First-principles data

compound; space group; theory; result; experimental value
tetragonal KNaTlGaF₆(100) slab; #131; r²SCAN; E_surf 0.5 J/m2; -
trigonal SiAsH; #156; DD-RSH-CAM with spin-orbit coupling; calculated energy gap 3.1 eV; -
triclinic Ge₉O₁₆; #1; r²SCAN; formation energy -1.7 eV atom⁻¹; -
hexagonal CrCo₂; #194; r²SCAN; "ρ_calc 8.69 g/cm^3; ΔE vs. competing phases 317 meV atom⁻¹; cohesive energy E_c 3.97 eV atom⁻¹; total DOS at the Fermi energy 1.02 per eV per atom"; -
α-Si3N4; P31c; HSE; formation energy -1.2 eV atom⁻¹; formation enthalpy -828.7 kJ/mol (powder, 298.15 K, fluorine combustion calorimetry)
cubic YScCu₂; #225; r²SCAN; formation energy -0.2 eV atom⁻¹; -
hexagonal Hf₂PbN; #194; r²SCAN; formation energy -0.9 eV atom⁻¹; -
orthorhombic Rb₂Pd₃S₄(001) slab; #69; r²SCAN; ionization energy 3.7 eV; -